First-principles data

rev-vdW-DF2 predicts that AlLuO₃ [Imma] has a volume of 10 Å³/atom.
PBEsol gives In3AlP2As2 [Amm2] (+1% uniaxial strain along [001]) (remark: without LO-TO splitting) a top optical phonon of 363 cm-1.
PET-OMat-S (machine-learned potential) gives ordered Rb₀.₅K₀.₅ZnBi [P3̄m1] (remark: without LO-TO splitting) a top optical phonon of 157 cm-1.
HSEsol gives Cs₂PoI₆ [I4/m] (+4.5% biaxial strain parallel to (001), zero out-of-plane strain) a calculated band gap of 2.4 eV.
PET-OMat-S (machine-learned potential) predicts that LuTeH [P6̄m2] has an energy of formation of -1.1 eV/atom.
HSE06+D3(BJ) gives SnInPSe [P3m1] (on the lattice of SnInAsSe) a calculated smallest direct gap of 0.432 eV.
PBEsol predicts that LuTaO4 [Cmc21] has a static permittivity of 26. In the lab, LuTaO4 (M'-type fergusonite, P2/a, P2/c) shows a static permittivity of 16.2 (ceramic, 300 K, infrared reflectivity fit).
r²SCAN predicts that AlB2N3 [I-4m2] has a lowest optical phonon at the zone centre (negative if imaginary) of 347.3 cm⁻¹, a mean lattice thermal conductivity at 300 K of 180.7 W/(m K), a lattice thermal conductivity across the c axis at 300 K of 209.1 W/(m K) and a mean lattice thermal conductivity at 300 K with a single isotope of each element of 194.3 W/(m K).
mTASK predicts that orthorhombic PtSi [Pnma] (+4.5% shear deformation between [010] and [100]) has a density of states within about 0.2 eV of the Fermi level of 0.213 states/eV per atom.
LDA predicts that 4H-SiC [P6₃mc] (uniaxial strain ε = +1.6% along [112̄0]) has a volume of 10 Å³/atom. As measured, unstrained SiC (R3m) has a volume of 10.35 Å³/atom (diffraction).
r²SCAN gives In₂ScLaO₆ [R3̄] (uniaxial strain ε = +1.6% along [112̄0]) an energy relative to the unstrained cell of 2.176 meV/atom and a uniaxial stress, positive in tension of 2.887 GPa.
HISS predicts that Zn₂Pt₂Ba [I4/mmm] has a density of states within about 0.2 eV of the Fermi level of 0.248 states/eV per atom.
PET-OMat-S (machine-learned potential) predicts that rhombohedral BiBaO₃ ([0001] axis strained by +1.6%, remaining dimensions unchanged) has an energy relative to the unstrained cell of 2.135 meV/atom and a uniaxial stress, positive in tension of 2.424 GPa.
PET-MAD-S 1.6 (machine-learned potential) predicts that TiSi₂C₃ [P6₃mc] (uniaxial strain ε = +1% along [0001]) has a mean lattice thermal conductivity at 300 K of 155.8 W/(m K), a lattice thermal conductivity across the c axis at 300 K of 191.0 W/(m K), a lattice thermal conductivity along the c axis at 300 K of 85.43 W/(m K) and a mean lattice thermal conductivity at 300 K with a single isotope of each element of 177.8 W/(m K).
HSE06 predicts that SnZnAu₂S₃Se [P1] has a mean electron mass of 0.44 m_e.
PBEsol gives B3P2Sb [P-4m2] a volume of 13 Å³/atom.
HSE06 gives CuIrW₂ [I4/mmm] (remark: doubtful: it includes the strain energy of another functional's geometry) an energy of formation of 0.2 eV/atom.
PET-OMat-S (machine-learned potential) gives GaAs [P4₂/mnm] (+1.2% isotropic strain within the (001) plane) (remark: without LO-TO splitting) a top optical phonon of 258 cm-1. In experiments on unstrained GaAs (F-43m), the highest zone-centre phonon is 269 cm⁻¹ (far-infrared ellipsometry).
PBEsol predicts that rhombohedral Al₄C₃ (-2% isotropic strain within the (101̄0) plane) has a volume of 11 Å³/atom. As measured, unstrained Al4C3 (R-3m) has a volume of 11.42 Å³/atom (diffraction).
PET-OMat-S (machine-learned potential) gives PtTi₃ [P6₃/mmc] a lowest optical phonon at the zone centre (negative if imaginary) of -96.03 cm⁻¹.
AM05 predicts that Pb3CdTe2S2 [Pmmm] (remark: doubtful: the cell and its end members may not have kept one structure) has an energy of mixing from Pb3CdS4 and Pb3CdTe4 in the Pmmm structure of 114.2 meV/atom.
HSE06 gives Au4AgIn [C2/m] (+0.8% uniaxial strain along [001]) a density of states within about 0.2 eV of the Fermi level of 0.268 states/eV per atom, an energy relative to the unstrained cell of 0.371 meV/atom and a uniaxial stress, positive in tension of 0.652 GPa.
PBEsol gives CoRuW₆ [Pm3̄] a volume of 15 Å³/atom.
PET-MAD-S 1.6+D3(BJ) (machine-learned potential) predicts that SiF₄ [I4̄3m] (at a pressure of 4 GPa) has a volume of 12 Å³/atom. Measurements on SiF4 (I-43m) at ambient pressure find a volume of 15.83 Å³/atom (diffraction).
PBEsol predicts that Al₂YCu₃O₆ [C2/m] has a mean electronic relative permittivity of 5.621 and a long-wavelength refractive index (mean over directions) of 2.371.
PBE0 predicts that ordered MgTe₀.₂₅Se₀.₇₅ [P6₃mc] (remark: doubtful: it includes the strain energy of another functional's geometry) has an energy of mixing from MgTe and MgSe in the P63mc structure of 10.65 meV/atom.
PBEsol predicts that PbSrBa₂Se₄ [P2/m] (+2.25% isotropic strain within the (001) plane) (remark: without LO-TO splitting) has a top optical phonon of 139 cm-1.
GW (G0W0 from HSE06) predicts that ordered In₀.₅Ga₀.₂₅Al₀.₂₅P [Cm] (-3.6% biaxial strain parallel to (100), zero out-of-plane strain) has a calculated smallest direct gap of 2.080 eV.
r²SCAN predicts that Sr2As2O2Te2Se [C2/m] has a density of 5.243 g/cm³, a mean distance to the nearest neighbour of 2.296 Å, a lattice constant a of 13.96 Å, a lattice constant b of 4.065 Å, a lattice constant c of 9.467 Å and a β of the conventional cell of 125.4 °.
r²SCAN gives In₄CuNi [I422] (remark: doubtful) a density of states within about 0.2 eV of the Fermi level of 0.426 states/eV per atom.
HSE03 predicts that RhCaP [P6₃/mmc] (fixed CaAuP cell) has a net moment of 0.0 μB/atom.
r²SCAN gives AlTaSi [P3₂12] a phonon-limited resistivity at 300 K of 30 μΩ cm.